PET-OMAD-S (machine-learned potential) run on tetragonal Al2BAs3 in I-4m2, pressurized to 4 GPa finished: V/N = 18.8 A^3/atom
PET-OMat-S (machine-learned potential) run on orthorhombic In4NAs3 in Pmm2 finished: V/N = 25.6 A^3/atom
GAM run on tetragonal CdS in P4_2/mnm finished: V/N = 28.3 A^3/atom [expt.: CdS (F-43m): volume 24.81 Å³/atom (diffraction)]
HSE06 run on trigonal Ba2MgF6 in P-3m1 finished: V/N = 14.4 A^3/atom